{"compound": "Y6VO12", "space_group": "R-3", "system": "neutral Li interstitial, 38-atom cell, from the pure elements", "method": "PBEsol", "formation energy [eV]": -3.12}
{"compound": "(100) titanium orthosilicate surface", "space_group": "#113", "system": "8.7 Å film", "method": "HSE06", "conduction band minimum below the vacuum level [eV]": 4.93}
{"compound": "AsAuBiPdSr", "space_group": "#129", "method": "PBEsol", "cell volume per atom [Å³/atom]": 23.5}
{"compound": "gamma-NOTa", "method": "PBEsol", "cell volume per atom [Å³/atom]": 13.4, "measured": "volume 13.51 Å³/atom (diffraction)"}
{"compound": "In2SeTe", "space_group": "#164", "system": "ultrathin sheet, 2 layers", "method": "SevenNet-0+D3(BJ) (machine-learned potential)", "energy of cleavage [J m-2]": 0.29}
{"compound": "(111) CoPt3 surface", "space_group": "#221", "system": "4.4 Å film", "method": "optB88-vdW", "remark": "doubtful: it includes the strain energy of another functional's geometry", "surface energy [J m-2]": 1.99}
{"compound": "Ir2Se3Te3V", "space_group": "#8", "method": "r2SCAN", "magnetization M [Bohr magnetons per atom]": 0.21}
{"compound": "BF5Zn", "space_group": "#15", "system": "substitutional Bi on the Zn site (BiZn), 1 in 4", "method": "TM", "remark": "doubtful: it includes the strain energy of another functional's geometry", "ΔE_sub [eV]": 1.76}